Simulation summary

Sn₈AuPd (space group No. 21) by SCAN => DOS near EF (about ±0.4 eV) 0.388 states/eV per atom
AlInNSb (space group No. 156) by PBEsol => lattice parameter along the a axis 3.877 Å, unit-cell parameter c 6.566 Å, ρ_calc 5.393 g/cc, nearest-neighbor distance averaged over all atoms 2.157 Å, mean nearest-neighbour (NN) separation for nitrogen 1.863 Å
TaBiPbSrO₆ (space group No. 8), 1/1 SL by PBEsol => ρ_calc 7.854 g/cc, nearest-neighbor distance averaged over all atoms 2.083 Å, lattice parameter along the a axis 6.289 Å, b lattice parameter 6.451 Å, unit-cell parameter c 8.197 Å, β angle of the conventional unit cell 96.88 degrees
PtSe2, sheet, two layers, turned 180°, Se over Se by PBE+D3(BJ) => ionisation energy 5.3 eV
Ta2Mo2CN (space group P2/m) by r2SCAN => average bond length from Mo to its 3 closest atoms 2.156 Å
NbCuO₃ (space group No. 167) by LDA => formation energy -2.3 eV/atom
Co4NiCu3 (space group P2) by PBE => V/N 11 Å^3/atom
CuAu-ordered copper indium disulfide by MACE-MPA-0+D3(BJ) (machine-learned potential) => V/N 21 Å^3/atom; vs experiment: CuInS2 (I-42d): volume = 21.22 Å³/atom (diffraction)
ordered Cs₀.₅Rb₀.₅AuTe (space group No. 25), 1/1 SL by r2SCAN => conduction-band effective mass 0.44 mₑ
Hf3ZrSi2N2 (space group Pm) by PBE => formation energy -1.2 eV/atom
Ni₂PtFe (space group No. 10) by SevenNet-0 (machine-learned potential) => V/N 12 Å^3/atom
ordered TaGe₀.₂₅Si₁.₇₅ (space group No. 44) by PBE => DOS near EF (about ±0.4 eV) 0.285 states/eV per atom
MnCrN2F2 (space group Cmm2), 2 + 2 superlattice by PBEsol+U => DOS near EF (about ±0.4 eV) 0.184 states/eV per atom, spin polarisation near the Fermi level 99.97 %, maximum atom-resolved spin moment 3.955 Bohr magnetons
CoIr (space group R-3m), 1 + 1 superlattice by AM05 (remark: not the ground state) => DOS near EF (about ±0.4 eV) 1.344 states/eV per atom, spin polarisation near the Fermi level -19.79 %, maximum atom-resolved spin moment 1.707 Bohr magnetons
NiCoAsP (space group No. 164), 2/2 SL by PBE => DOS near EF (about ±0.4 eV) 0.602 states/eV per atom
Pt2NiPdSi2 (space group P-4m2), 2 + 2 superlattice by PBEsol => ρ_calc 11.65 g/cc, nearest-neighbor distance averaged over all atoms 2.399 Å, lattice parameter along the a axis 3.975 Å, unit-cell parameter c 11.04 Å, average bond length from Pd to its 4 closest atoms 2.453 Å, average bond length from Ni to its 4 closest atoms 2.386 Å
CdB (space group P63/mmc) by PBEsol (remark: doubtful) => DOS near EF (about ±0.4 eV) 0.280 states/eV per atom
Zn2SeS (space group P3m1), 2 + 2 superlattice by LDA => V/N 20 Å^3/atom
Ta₂CuLiO₆ (space group No. 148), 2/2 SL by PBEsol => V/N 11 Å^3/atom
GaCu₃ (space group No. 194) by PBE => V/N 13 Å^3/atom
ordered Ba₀.₅Sr₀.₅Te₀.₂₅Se₀.₇₅ (space group No. 99), 2/2 SL by PET-OMat-S (machine-learned potential) => K0 35 GPa
ordered Sc₀.₅Ga₀.₅YN₂ (space group No. 166) by PBEsol => calculated VBM–CBM gap 0.5 eV
zirconium disulphide, 2D sheet, bilayer, parallel stacking, S over S by PET-MAD-S 1.6+D3(BJ) (machine-learned potential) => interlayer binding energy of the bilayer 0.234 J/m²
NiCoSi₄ (space group No. 123) by PET-OMat-S (machine-learned potential) => formation energy -0.4 eV/atom
indium(II) telluride, 2D sheet, bilayer, parallel stacking, Te over Te by PBE+D3(BJ) => interlayer binding energy of the bilayer 0.174 J/m²
Ga3AlN2SbP (space group Pm), 2 + 2 superlattice by r2SCAN => DOS near EF (about ±0.4 eV) 0.135 states/eV per atom
cobalt dibromide, 2D sheet by vdW-DF2 => net spin moment 1.0 μB per atom
Ta₂SiS₂, 2D sheet by rev-vdW-DF2 => DOS near EF (about ±0.2 eV) 0.350 states/eV per atom
PdNi (space group No. 187), 1/1 SL by PET-OMat-S (machine-learned potential) => K0 179 GPa
fcc iridium (space group No. 225) by rSCAN (remark: doubtful) => DOS near EF (about ±0.4 eV) 0.932 states/eV per atom
Cu₃NiIr₂Co₂ (space group No. 3), 1/1 SL by LDA => DOS near EF (about ±0.4 eV) 1.203 states/eV per atom, spin polarisation near the Fermi level -37.42 %, maximum atom-resolved spin moment 1.573 Bohr magnetons
VTiGe₂Si₂ (space group No. 3), 2/2 SL by r2SCAN => V/N 14 Å^3/atom